Simulation summary

- ordered In₀.₅Ga₀.₅Se₀.₅S₀.₅ in P3m1: r2SCAN+D4 orientationally averaged effective hole mass (harmonic average) 0.286 mₑ
- tungsten(VI) oxide (WO₃) in P2₁/c: DFT-PBEsol atomic volume 13.6 A^3/atom; vs measured: WO3 (P4/nmm): volume 13.83 Å³/atom (diffraction)